formula & symmetry & method & result & experiment \\
\hline
OsTm3 & Pnma & DFT-r2SCAN & logarithmic mean energy of the phonons that couple in r2SCAN 8.8 meV; London penetration depth without defects in r2SCAN 113 nm; coherence length without defects in r2SCAN 1510 nm; product of λ and the phonons' mean square energy in r2SCAN 43 meV² & - \\
AlInO3 & P63/mmc & a calculation of effective masses (r2SCAN on HSE06's structure, without spin-orbit coupling) & distance from the electrons' edge to the other spin's 0.00 eV; electrons' distance to the next band at their edge 1.77 eV; holes' least distance to the next band, among the states near their edge 0.12 eV; hole mass in the lightest direction 1.19 mₑ; hole mass in the heaviest direction 3.06 mₑ; distance from the holes' edge to the other spin's 0.00 eV & - \\
Pt8Fe & I4/mmm & DFT-r2SCAN & density 19.86 g/cm³; energy above competing phases -17 meV/atom; cohesive energy 5.74 eV/atom; states at Fermi level 0.84 per eV per atom & - \\
wakefieldite (VYO4) & - & DFT-r2SCAN & volume 13 Å³ per atom & volume 13.28 Å³/atom (diffraction) \\
Ti4Bi2O11 (110) & C2/m & DFT-r2SCAN & ionization energy 6.4 eV & - \\
AuNiRb2O4 & Amm2 & DFT-r2SCAN & magnetic moment 0.0 μB per atom & - \\
Sc2SiS & Cmcm & r2SCAN+rVV10 & bulk modulus 107 GPa & - \\
Al7Cu2Rh (101) & P4/mnc & DFT-r2SCAN & surface energy 1.4 J/m² & - \\
LTT CoLa2O4 & - & r2SCAN+U & shear modulus 40 GPa; Young's modulus 109 GPa & - \\
TaWSe4 & P-6m2 & Meep, on r2SCAN & wire-grid extinction ratio at 365 nm 22.0 dB; wire-grid transmittance at 365 nm 69 % & - \\
LaGeSb & Cmcm & rev-vdW-DF2 & formation energy -0.8 eV per atom & - \\
Rh12Sr2As7 & P-6 & DFT-r2SCAN & ratio of the second-greatest to the greatest of the three principal plasma energies 0.89; share of sunlight that a flat surface absorbs 45 %; transmittance of daylight through a film 10 nm thick 21 %; plasmonic quality −ε1/ε2 at 633 nm 0.00; reflectance at 633 nm 55 %; contrast of the reflectance between polarisations at 633 nm 9 points & - \\
IrMg3O6 & R-3 & Boltzmann equation in r2SCAN & share of the lattice thermal conductivity that is tunnelling between modes in r2SCAN at 300 K 11.26 %; mean width of the phonons, as a share of their frequency, in r2SCAN at 300 K 2.5 % & - \\
Cu3SeBr2 & Imm2 & isotropic Eliashberg theory in r2SCAN & superconducting temperature by isotropic Eliashberg theory in r2SCAN 0.0 K & - \\
InMg2PN4 & Pmn21 & Boltzmann equation in r2SCAN & share of the lattice thermal conductivity that is tunnelling between modes at 300 K by the Boltzmann equation in r2SCAN 0.60 %; ratio of the lattice thermal conductivity in r2SCAN at 300 K in the best direction to that in the worst 1.32; lattice thermal conductivity in r2SCAN at 300 K in the worst direction 25.18 W/(m K); mean width of the phonons, as a share of their frequency, in r2SCAN at 300 K 0.6 %; mean lattice thermal conductivity at 300 K by the Boltzmann equation in r2SCAN 30.16 W/(m K) & - \\
CrMg3N4 & Pmn21 & DFT-r2SCAN & bulk modulus 135 GPa & - \\